A neutral sulfur vacancy defect (VS) (next to 1 Cd, 2 Hg and 1 Zn) in CdHgZn₂S₄ [Pm] (simulation box of 32 atoms) was studied in sX-LDA, where its calculated widest gap near the Fermi level equals 2.197 eV and its calculated gap between filled and empty levels equals 2.197 eV.
A Rb dopant on a K site in dipotassium tritelluride [Pnma] (1 in 24) was studied in LC-ωPBE, where its calculated widest gap near the Fermi level equals 6.077 eV and its calculated gap between filled and empty levels equals 6.077 eV.
Measurements on undoped LiYF4 (I41/a) find a band gap of 10.48 eV. Neutral lithium on the yttrium site (LiY) in lithium yttrium tetrafluoride [I4₁/a] (simulation box of 24 atoms) was studied in HSE (remark: doubtful: the cell, or its vacuum, may be too small for this result), where its calculated widest gap near the Fermi level equals 6.521 eV and its calculated gap between filled and empty levels equals 2.708 eV.
Within HISS, Ag substituting for K (10-fold site) in K3PdH5 [P4/mbm] (1 in 12) is found to have a calculated widest gap near the Fermi level of 4.523 eV and a calculated gap between filled and empty levels of 4.523 eV.
Within HSE, a neutral Li-on-Th antisite in Li2ThTl2S4 [C2/m] (36-atom cell) (remark: doubtful: the moment doesn't fit the electron count, so bands are partly filled on this k-mesh) is found to have a calculated widest gap near the Fermi level of 2.366 eV, a calculated gap between filled and empty levels of 0.000 eV, a net spin moment of the cell of 0.503 μB and a largest spin moment on one atom of 0.059 μB.
Within HSE06+D3(BJ), a phosphorus atom occupying a sulfur lattice site (PS) (site 3 of 5) in Sn₄PtS₁₀ [P3̄m1] (site fraction 1/30) (remark: doubtful) is found to have a calculated widest gap near the Fermi level of 0.797 eV.
A sheet of InGa5Te3Se3 was studied in HISS, where its calculated widest gap near the Fermi level equals 2.657 eV and its calculated gap between filled and empty levels equals 2.657 eV.
As measured, undoped GeO2 (hexagonal, quartz type, P3121) has a band gap of 6.6 eV. A selenium atom occupying an oxygen lattice site (SeO) in α-quartz germanium(IV) oxide (with 2.08% selenium) was studied in HISS (remark: doubtful: the cell isn't fully relaxed), where its calculated widest gap near the Fermi level equals 4.481 eV and its calculated gap between filled and empty levels equals 4.481 eV.
Within PBEsol+U, Ag₂FeSnS₄ [Fmm2] is found to have a calculated widest gap near the Fermi level of 0.358 eV and a calculated gap between filled and empty levels of 0.358 eV.
In experiments on Cd7Se2Te5 (alloy, F-43m), the band gap is 1.39 eV (film, 295 K, band-edge). Within HSE, a mercury atom occupying a cadmium lattice site (HgCd) (site 4 of 7) in Cd₇Se₂Te₅ [R3m] (site fraction 1/21) is found to have a calculated widest gap near the Fermi level of 0.956 eV and a calculated gap between filled and empty levels of 0.956 eV.
Cl substituting for S in Zn4SSe3 [P-43m] (1 in 4) was studied in LDA, where its calculated widest gap near the Fermi level equals 1.114 eV and its calculated gap between filled and empty levels equals 0.000 eV.
When undoped Mg2SiO4 (forsterite, Pnma) is measured, the band gap is 7.8 eV. Pt substituting for Mg (site 2 of 2) in Mg2SiO4 [P-3m1] (25% Pt) was studied in MS-B86bl (remark: doubtful), where its calculated widest gap near the Fermi level equals 0.946 eV.
Experiment gives undoped CuSiO3 (dehydrated dioptase, R-3) a band gap of 3.52 eV (powder, 300 K, UV-VIS reflectance). Within evGW0@r2SCAN, a tin atom occupying a silicon lattice site (SnSi) in copper(II) metasilicate [Pmma] (with 12.5% tin) (remark: not the ground state) is found to have a calculated widest gap near the Fermi level of 4.619 eV and a calculated gap between filled and empty levels of 4.619 eV.
Ta substituting for Al in ScAlO3 perovskite [Pnma] (12.5% Ta) was studied in mBJ, where its calculated widest gap near the Fermi level equals 4.035 eV and its calculated gap between filled and empty levels equals 1.217 eV.
Experimentally, Cu3N (Pm-3m) has a band gap of 1.75 eV. Cu3N [Pm-3m] was studied in r²SCAN, where its calculated widest gap near the Fermi level equals 0.230 eV and its calculated gap between filled and empty levels equals 0.230 eV.
Experimentally, LiNbO3 (R3c) has a band gap of 4.0 eV (trigonal). Within HSE, ferroelectric lithium metaniobate is found to have a calculated widest gap near the Fermi level of 5.026 eV and a calculated gap between filled and empty levels of 5.026 eV.
Within DD-PBE0+SOC, a neutral S vacancy (3-fold site) in PbCd5S2Se4 [Cm] (36-atom cell) is found to have a calculated widest gap near the Fermi level of 1.554 eV and a calculated gap between filled and empty levels of 1.554 eV.
Within MS1, a neutral tellurium vacancy defect (VTe) (site 5 of 6) in Zn₇SeTe₆ [R3m] (simulation box of 42 atoms) is found to have a calculated widest gap near the Fermi level of 0.961 eV and a calculated gap between filled and empty levels of 0.961 eV.
Within r²SCAN, a copper atom occupying a zinc lattice site (CuZn) (site 1 of 3) in CdZnTe₂ [P1] (site fraction 1/6) is found to have a calculated widest gap near the Fermi level of 1.283 eV and a calculated gap between filled and empty levels of 0.000 eV.
Within RS-DDH, neutral interstitial oxygen (Oᵢ) in Mg₂CdZnSe₄ [P3m1] (simulation box of 32 atoms) is found to have a calculated widest gap near the Fermi level of 2.676 eV and a calculated gap between filled and empty levels of 2.676 eV.
Within HSE, Rb₂NaInF₆ [Fm3̄m] is found to have a calculated widest gap near the Fermi level of 7.781 eV and a calculated gap between filled and empty levels of 7.781 eV.
As measured, SrCu2O2 (I41/amd) has a band gap of 3.34 eV (polycrystal, spectroscopic ellipsometry). Within RS-DDH, SrCu2O2 [I41/amd] is found to have a calculated widest gap near the Fermi level of 3.419 eV and a calculated gap between filled and empty levels of 3.419 eV.
Experimentally, undoped RbAuCdS2 (orthorhombic) has a band gap of 2.81 eV. A neutral Au-on-Cd antisite in RbAuCdS2 [Pcca] (40-atom cell) was studied in DD-RSH-CAM (remark: doubtful), where its calculated widest gap near the Fermi level equals 2.021 eV.
Within HSEsol, MgZn₃Se₃Te [P3m1] is found to have a calculated widest gap near the Fermi level of 1.499 eV and a calculated gap between filled and empty levels of 1.499 eV.
In the lab, undoped As2S3 (amorphous) shows an optical gap of 2.34 eV (optical absorption). Pb substituting for As (site 1 of 4) in anorpiment (As2S3) [P-1] (1 in 16) was studied in HSE06+D3(BJ), where its calculated widest gap near the Fermi level equals 2.156 eV, its calculated gap between filled and empty levels equals 0.092 eV and its largest spin moment on one atom equals 0.161 μB.
Within HSE, Te substituting for Mo (site 2 of 2) in Zn3Mo2O9 [P21/m] (1 in 4) is found to have a calculated widest gap near the Fermi level of 3.807 eV and a calculated gap between filled and empty levels of 3.807 eV.
Within HSE, a neutral sulfur vacancy defect (VS) (site 2 of 3) in Ge₈S₃Se₄Te [Pm] (simulation box of 32 atoms) is found to have a calculated widest gap near the Fermi level of 0.980 eV and a calculated gap between filled and empty levels of 0.980 eV.
HfSn₃O₈ [Cm] was studied in HSE, where its calculated widest gap near the Fermi level equals 4.075 eV and its calculated gap between filled and empty levels equals 4.075 eV.
An iodine atom occupying a sulfur lattice site (IS) in MgHgS₂ [R3̄m] (site fraction 1/14) was studied in HSE, where its calculated widest gap near the Fermi level equals 1.640 eV and its calculated gap between filled and empty levels equals 0.000 eV.
Within TASK, a niobium atom occupying a calcium lattice site (NbCa) in triclinic CaGe₂O₅ (with 25% niobium) (remark: doubtful: the moment doesn't fit the electron count, so bands are partly filled on this k-mesh) is found to have a calculated widest gap near the Fermi level of 2.918 eV and a calculated gap between filled and empty levels of 0.000 eV.
A phosphorus atom occupying a sulfur lattice site (PS) (site 1 of 2) in Cd₇S₄Se₃ [R3] (site fraction 1/8) was studied in HSE, where its calculated widest gap near the Fermi level equals 0.200 eV and its calculated gap between filled and empty levels equals 0.000 eV.
A bismuth atom occupying a sulfur lattice site (BiS) (site 2 of 10) in AgZn₃InS₅ [P1] (site fraction 1/20) was studied in HSE, where its calculated widest gap near the Fermi level equals 1.074 eV, its calculated gap between filled and empty levels equals 1.074 eV, its net spin moment of the cell equals 1 μB and its largest spin moment on one atom equals 0.257 μB.